Calculations on Li2YO6I (space group R-3) (at 4 GPa) with mBEEF yield an atomic volume of 11.2 Å3/atom.
With HSE, we obtain for Mg2PbSe2S (space group C2/m, no. 12) an atomic volume of 22.3 Å3/atom.
In the lab, Ca3SiO5 (R3m) shows a volume of 13.10 Å³/atom (diffraction). Calculations on rhombohedral Ca3SiO5 with r²SCAN yield an atomic volume of 13.6 Å3/atom.
With GGA-PBEsol, we obtain for InGa3SbAs3 (space group Amm2, no. 38) an atomic volume of 25.4 Å3/atom.
Calculations on In4BiSb2Se (space group I-42m, no. 121) (+2% biaxial strain parallel to (100)) with r2SCAN+D4 yield an atomic volume of 35.9 Å3/atom.
Calculations on TaNb5Si2 (space group P-4m2, no. 115) with HSE yield an atomic volume of 16.4 Å3/atom.
In experiments on unstrained LiNbO3 (R3c), the volume is 10.61 Å³/atom (293 K, diffraction). Calculations on rhombohedral LiNbO3 (space group R3c, no. 161) (-1.2% [0001] uniaxial strain) with PET-OMat-S (machine-learned potential) yield an atomic volume of 11.0 Å3/atom.
Experiment gives BaGe2 (I41/amd) a volume of 27.76 Å³/atom (diffraction). With GAM, we obtain for BaGe2 (space group P-3m1) an atomic volume of 30.7 Å3/atom.